First-principles data

crystal	symmetry	case	method	result	expt.
lanthanum manganese silicide LaMnSi	P4/nmm, no. 129	spin-paired calculation	GGA-PBEsol	lattice constant a 4.155 Å; lattice constant c 6.783 Å; density 6.295 g/cm³; mean distance to the nearest neighbour 2.553 Å	LaMnSi (P4/nmm): a = 4.181 Å
Na2Cu2TeO6	C2/m	+0.5% uniaxial strain along [001]	GGA-PBEsol	lattice constant a 5.803 Å; lattice constant b 8.645 Å; lattice constant c 6.016 Å; density 4.809 g/cm³; mean distance to the nearest neighbour 2.011 Å; shortest distance from Cu to its first shell of neighbours 1.957 Å	Na2Cu2TeO6 (C2/m): a = 5.706, b = 8.675, c = 5.938 Å (single crystal, single-crystal X-ray diffraction, on the paper's own axes)
Sb3O7F	Cmmm	+2% biaxial strain in the (010) plane	GGA-PBE	lattice constant a 6.637 Å; lattice constant b 10.92 Å; lattice constant c 3.909 Å; density 5.819 g/cm³; mean distance to the nearest neighbour 2.004 Å; shortest distance from O to its first shell of neighbours 1.955 Å	-
potassium iron nickel fluoride K3FeNi2F9	P6_3/mmc, no. 194	-	PBE+U	lattice constant a 5.894 Å; lattice constant c 14.38 Å	-
tetragonal CsO4Re	I4_1/amd, no. 141	-	GGA-PBE	lattice constant a 6.119 Å; lattice constant c 14.89 Å; density 4.564 g/cm³	CsO4Re (orthorhombic H0_4, Pnma): density 4.99 g/cm³
hafnium molybdenum nitride Hf3MoN2	Amm2, no. 38	uniaxially strained by +3.6% along [001]	GGA-PBE	lattice constant a 3.189 Å; lattice constant b 7.481 Å; lattice constant c 7.504 Å; density 12.23 g/cm³; mean distance to the nearest neighbour 2.187 Å; shortest distance from Hf to its first shell of neighbours 2.187 Å	-
PbSrTi2O6	P4/mmm	at 20 GPa	r²SCAN	lattice constant a 5.394 Å; lattice constant c 3.816 Å; density 7.277 g/cm³; mean distance to the nearest neighbour 2.064 Å; shortest distance from Sr to its first shell of neighbours 2.681 Å; longest distance from Sr to its first shell of neighbours 2.697 Å	-
intermetallic TiCoNiAl	P4mm, no. 99	-	GGA-PBE	lattice constant a 2.983 Å; lattice constant c 5.738 Å; density 6.259 g/cm³; mean distance to the nearest neighbour 2.529 Å	-
Si2CN4	Aea2	-	GGA-PBE	lattice constant a 5.528 Å; lattice constant b 14.01 Å; lattice constant c 4.896 Å; density 2.176 g/cm³; mean distance to the nearest neighbour 1.500 Å; shortest distance from Si to its first shell of neighbours 1.698 Å	a = 5.44, b = 13.58, c = 4.81 Å (powder, diffraction, on the paper's own axes)
indium gallium nitride InGa5N6	P3m1, no. 156	-1.5% (0001) biaxial strain	r²SCAN	lattice constant a 3.195 Å; lattice constant c 16.06 Å; density 6.404 g/cm³; mean distance to the nearest neighbour 1.954 Å; shortest distance from In to its first shell of neighbours 2.067 Å; longest distance from In to its first shell of neighbours 2.173 Å	-
Mo2S3Se	P21/m	+1% uniaxial strain along [010]	PBE+D3(BJ)	lattice constant a 5.490 Å; lattice constant b 3.211 Å; lattice constant c 12.27 Å; density 5.638 g/cm³; mean distance to the nearest neighbour 2.417 Å; shortest distance from Se to its first shell of neighbours 2.518 Å	-
HfNbAlC	P-3m1	+1.5% uniaxial strain along [0001]	r²SCAN	lattice constant a 3.174 Å; lattice constant c 14.33 Å; density 8.247 g/cm³; mean distance to the nearest neighbour 2.392 Å; shortest distance from Hf to its first shell of neighbours 2.235 Å; longest distance from Hf to its first shell of neighbours 2.235 Å	-
intermetallic Cu3Zn2	R-3m, no. 166	+3% (0001) biaxial strain	GGA-PBE	lattice constant a 2.721 Å; lattice constant c 31.42 Å; density 7.947 g/cm³; mean distance to the nearest neighbour 2.575 Å; shortest distance from Cu to its first shell of neighbours 2.552 Å; longest distance from Cu to its first shell of neighbours 2.721 Å	-
gallium aluminum nitride Ga2AlN3	Cm, no. 8	-3% (100) biaxial strain	GGA-PBE	lattice constant a 11.95 Å; lattice constant b 3.092 Å; lattice constant c 7.342 Å; density 5.267 g/cm³; mean distance to the nearest neighbour 1.904 Å; shortest distance from N to its first shell of neighbours 1.881 Å	-
AsS3Tl3	R3m, no. 160	-	GGA-PBEsol	lattice constant a 9.446 Å; lattice constant c 6.975 Å; density 7.248 g/cm³; mean distance to the nearest neighbour 2.586 Å; shortest distance from As to its first shell of neighbours 2.270 Å; longest distance from As to its first shell of neighbours 2.270 Å	a = 9.571, c = 6.989 Å (single crystal, single-crystal diffraction), density 7.04 g/cm³ (ellisite, X-ray density, X-ray diffraction)
ordered Cd0.2Zn0.8S0.8Te0.2	R3m, no. 160	-2% (0001) biaxial strain	GGA-PBE	lattice constant a 3.939 Å; lattice constant c 50.20 Å; density 4.652 g/cm³; mean distance to the nearest neighbour 2.394 Å; shortest distance from Zn to its first shell of neighbours 2.332 Å; longest distance from Zn to its first shell of neighbours 2.654 Å	-
ordered CsSn0.5Ge0.5I3	P4/m, no. 83	-	GGA-PBE	lattice constant a 8.597 Å; lattice constant c 6.246 Å; density 4.383 g/cm³; mean distance to the nearest neighbour 3.243 Å	-
sodium lanthanum ruthenium oxide NaLaRu2O6	Amm2, no. 38	-	GGA-PBE	lattice constant a 7.405 Å; lattice constant b 3.231 Å; lattice constant c 9.992 Å; density 6.390 g/cm³; mean distance to the nearest neighbour 2.086 Å; shortest distance from O to its first shell of neighbours 1.870 Å	-
ordered AlAs0.25Sb0.75	I-42m, no. 121	-1.2% (001) biaxial strain	GGA-PBEsol	lattice constant a 5.975 Å; lattice constant c 12.22 Å; density 4.173 g/cm³; mean distance to the nearest neighbour 2.544 Å; shortest distance from Al to its first shell of neighbours 2.479 Å; longest distance from Al to its first shell of neighbours 2.668 Å	-
intermetallic LaAuAl3	I4mm, no. 107	-	GGA-PBEsol	lattice constant a 4.339 Å; lattice constant c 10.85 Å; density 6.774 g/cm³; mean distance to the nearest neighbour 2.656 Å; shortest distance from La to its first shell of neighbours 3.225 Å; longest distance from La to its first shell of neighbours 3.935 Å	a = 4.366 Å (295 K)
ordered SrZr0.5Ti0.5O3	I4/m, no. 87	under 3 GPa pressure	GGA-PBEsol	lattice constant a 5.581 Å; lattice constant c 8.051 Å; density 5.433 g/cm³; mean distance to the nearest neighbour 2.087 Å; shortest distance from Sr to its first shell of neighbours 2.571 Å; longest distance from Sr to its first shell of neighbours 3.093 Å	-
ordered ZnS0.2Se0.4Te0.4	R3m, no. 160	-	GGA-PBE	lattice constant a 4.149 Å; lattice constant c 50.75 Å; density 5.084 g/cm³; mean distance to the nearest neighbour 2.483 Å; shortest distance from Te to its first shell of neighbours 2.603 Å; longest distance from Te to its first shell of neighbours 2.667 Å	-
CHfNTi	Cm, no. 8	uniaxially strained by +0.75% along [010]	GGA-PBEsol	lattice constant a 13.65 Å; lattice constant b 3.139 Å; lattice constant c 6.212 Å; density 9.700 g/cm³; mean distance to the nearest neighbour 2.169 Å; shortest distance from Ti to its first shell of neighbours 2.120 Å	-
potassium sodium manganese fluoride K2NaMnF6	I4/mmm, no. 139	-1.2% (001) biaxial strain	GGA-PBE	lattice constant a 5.808 Å; lattice constant c 8.864 Å; density 3.001 g/cm³; mean distance to the nearest neighbour 2.172 Å; shortest distance from Na to its first shell of neighbours 2.228 Å; longest distance from Na to its first shell of neighbours 2.287 Å	unstrained K2NaMnF6 (tetragonal distorted elpasolite, I4/mmm): a = 5.778, c = 8.577 Å